Crystal, Symmetry, Theory, Volume per atom [A^3/atom], measured
tetragonal Pb4TeSSe2, I4/mmm, LAK, 32.1, -
Cs3Rb5Pb2Cl12, R32, DFT-PBE, 37.5, -
tetragonal SnP, -, PET-OMAD-S (machine-learned potential), 21.6, -
tetragonal copper aluminum indium selenide Cu2AlInSe4, I-4, DFT-PBE, 23.8, -
monoclinic Mg2GeSiN4, P21, DFT-r2SCAN, 11.1, -
Hf2Ge3SiN8, Pm, AM05, 13.5, -
orthorhombic Y-Ag-Au-In compound YAg2Au2In, Imm2, PET-OMat-S (machine-learned potential), 20.6, -
ScAlO3 perovskite, -, DFT-PBE, 9.6, "volume = 9.30 Å³/atom (283 K, diffraction)"
PdNiAu2, P4/mmm, DFT-PBE, 15.5, -
triclinic Cs2Li2SiO4, P-1, DFT-PBE, 16.6, -
hexagonal Ga2SeS, P-6m2, PBEsol+D3(BJ), 21.9, -
hexagonal zirconium tantalum nitride ZrTaN2, P-6m2, PET-OMAD-S (machine-learned potential), 11.0, -